DFT results

compound, symmetry, system, measured, method, volume [Å³/atom]
Ag4Pb2S2Te3Se, P1, -, -, HISS, 30.1
Sc2TiN3, Immm, -, -, HSE06, 10.5
HfRhNiCu, Pmmm, +1.6% biaxial strain in the (001) plane, -, HSE06, 14.1
BaPtP, P-6m2, -, -, PET-OMat-S (machine-learned potential), 24.7
Cd3Mg2Se2Te3, R3m, -, -, PBEsol, 31.2
SnGeSi6, Pmm2, at 2 GPa, -, PET-OMAD-S (machine-learned potential), 21.3
Ti2Al, P6_3/mmc, -, -, MACE-MPA-0 (machine-learned potential), 16.6
HgSe, P3_221, -, HgSe (F-43m): volume 27.98 Å³/atom (diffraction), SevenNet-l3i5 (machine-learned potential), 29.0
CsSbCl6, R-3, -, -, r2SCAN, 30.8
RbAgSe, P4/nmm, -, -, LDA, 25.7
ZrNiGe, P-62m, -, -, MACE-MPA-0 (machine-learned potential), 15.9
AlPd2, I4/mmm, -, -, r2SCAN+SOC, 14.4
Cd4BiTeSBr, I-4m2, -, -, PBEsol, 25.4
YRh2GeAs, I4mm, -, -, MACE-MPA-0 (machine-learned potential), 17.8
FeCoNiPt, Pmmm, -, -, r2SCAN, 12.3
Ba2NI, R-3m, -, -, r2SCAN, 31.9
GaB4P4Sb, I-4, -, -, PET-OMat-S (machine-learned potential), 14.5
NaHf2N3, P-3m1, -, -, r2SCAN, 12.5
Ba2SeTe, R3m, -, -, LDA, 37.4
Na3Li3H4At2, C222, -, -, PET-MAD-S 1.6 (machine-learned potential), 17.9
K2SrSiO4, I-42m, -, -, SCAN, 16.6
In3Al2As4Sb, R3m, -, -, r2SCAN+SOC, 27.4
Mg2Cd2Hg2TeS5, C2, +1.5% uniaxial strain along [010], -, r2SCAN, 26.3
Ca3Sc2O6, I4/mmm, at 6 GPa, -, r2SCAN, 13.1